Computed values

Measurements on HgSe (F-43m) find a volume of 28.15 Å³/atom (diffraction). According to DFT (r2SCAN), NaCl-type HgSe (started as I4/mmm) has an atomic volume of 23.6 Å³ per atom.

When TiMgO3 (R-3) is measured, the volume is 10.25 Å³/atom (diffraction). At the SevenNet-0 (machine-learned potential) level, TiMgO3 (I4/m, tetragonal) shows an atomic volume of 14.2 Å³ per atom.